DFT results

HSE06 hybrid DFT predicts that Ti6GeSb (Amm2) ((1,1) superlattice) (remark: doubtful: it includes the strain energy of another functional's geometry) has an E_form of -0.41 eV per atom.

DFT (PBEsol) predicts that Fe6ScAlN (P4mm) (1 + 1 superlattice) has a total magnetic moment per atom of 0.98 μ_B/atom.

r2SCAN meta-GGA gives CuLiRu2Sc4 (P4/mmm) ((1,1) superlattice) a mean density of states in a window of roughly ±0.4 eV centred on EF of 0.569 states/eV per atom.

GAM gives Zr6GeBi2 (P-6) (remark: doubtful: it relaxed to a cell whose proportions differ from the given one's by over 8%) a mean density of states in a window of roughly ±0.4 eV centred on EF of 0.797 states/eV per atom.

DFT (PBEsol) predicts that AgCuPd3Sb (Pmma) ((2,2) superlattice) has an E_form of -0.23 eV per atom.

DFT (PBEsol) predicts that PtNiCo2La2 (Pmna) ((2,2) superlattice) has an E_form of -0.32 eV per atom.

SevenNet-l3i5 (machine-learned potential) gives FeAlAgCuS4 (I-4) ((1,1) superlattice) (remark: not the ground state) an atomic volume of 20.1 Å³/atom.

HSE12s gives a sheet of Sb2S2Te (two layers, parallel, S over Te) a calculated min. direct gap of 1.472 eV.

PBEsol+D3 predicts that Al4N2PAs (Amm2) has a mean density of states in a window of roughly ±0.4 eV centred on EF of 0.137 states/eV per atom.

r2SCAN meta-GGA predicts that InPtBaGe2 (I4mm) has an atomic volume of 23.5 Å³/atom.

r2SCAN meta-GGA predicts that Pd6SeS (C2/m) (2 + 2 superlattice) has a mean nearest-neighbour (NN) distance of sulfur for a coordination number of 6 of 2.371 Å and a mean nearest-neighbour (NN) distance of selenium for a coordination number of 6 of 2.427 Å.

r2SCAN meta-GGA gives CrMnWReTa4 (Pmm2) ((1,1) superlattice) a calculated energy band gap of 0.00 eV.

OFR2 predicts that MnPtNi6 (P4/mmm) (1 + 1 superlattice) (remark: doubtful: it includes the strain energy of another functional's geometry) has an E_form of -0.08 eV per atom.

v2-sregTM gives GaYGe (P2/m) ((1,1) superlattice) a mean density of states in a window of roughly ±0.4 eV centred on EF of 0.362 states/eV per atom.

r2SCAN meta-GGA gives ordered Fe2In0.5Ga0.5 (P-3m1) ((1,1) superlattice) an E_form of 0.04 eV per atom.

PET-OMat-S (machine-learned potential) predicts that V5Nb5Ta2 (P2/c) ((2,2) superlattice) has a B0 of 171 GPa.

DFT (PBEsol) predicts that ordered MnFe2Sn0.5Si0.5 (P4/nmm) ((2,2) superlattice) has a ρ of 8.586 g/cc, an average nearest-neighbour interatomic distance of 2.431 Å, a lattice parameter a of 3.962 Å, a cell length c of 11.83 Å, a mean nearest-neighbour (NN) distance of silicon for a coordination number of 8 of 2.386 Å and a mean nearest-neighbour (NN) distance of tin for a coordination number of 8 of 2.564 Å.

HSE06 hybrid DFT gives β-MoGe2 (I4/mmm) an atomic volume of 14.8 Å³/atom. When MoGe2 (Pnma) is measured, the volume is 15.65 Å³/atom (diffraction).

DFT (PBEsol) predicts that MAX-phase GaTi2C has an E_form of -0.83 eV per atom.

PET-OMAD-S (machine-learned potential) gives Sc2Zr3Ti3P4 (Pmm2) (1 + 1 superlattice) a B0 of 129 GPa.

HISS predicts that HfNb2 (Cmcm) has a mean density of states in a window of roughly ±0.4 eV centred on EF of 0.984 states/eV per atom.

PET-OMat-S (machine-learned potential) predicts that Zn2Si (Fm-3m) has a G_Hill of 15.76 GPa, a Young's modulus (Voigt–Reuss–Hill average) of 43.95 GPa, a c11 of 84.18 GPa, a c12 of 61.52 GPa, a c44 of 19.66 GPa and a frequency of the highest optical mode at Γ in the computed cell of 218.2 cm⁻¹.

r2SCAN meta-GGA predicts that AuF2 (Immm) has a mean density of states in a window of roughly ±0.4 eV centred on EF of 0.303 states/eV per atom.

r2SCAN meta-GGA gives Ni3PdCo2 (P3m1) a mean density of states in a window of roughly ±0.4 eV centred on EF of 1.069 states/eV per atom, a degree of spin polarisation around EF of -73.47 % and a largest local spin magnetic moment μ_spin of 2.092 μB.